DFT results

PrLuSe3 in Cmcm, orthorhombic by PBE+D3 => volume 25.7 Å³ per atom; vs measured: volume = 25.67 Å³/atom (193 K, diffraction)
aeschynite-type calcium metatantalate by revPBE => volume 13.0 Å³ per atom; vs measured: volume = 12.41 Å³/atom (diffraction)
titanium(III) oxide chloride in Pmmn, orthorhombic by rVV10 => elastic constant C33 36.9 GPa, elastic constant C44 18.3 GPa, elastic constant C66 43.1 GPa
RbCu2VS4 in Ama2, orthorhombic by DFT-HSE06 => lattice constant a 7.531 Å, lattice constant b 18.595 Å, lattice constant c 5.444 Å; vs measured: a = 7.382, b = 18.187, c = 5.413 Å (293 K, diffraction, on the paper's own axes)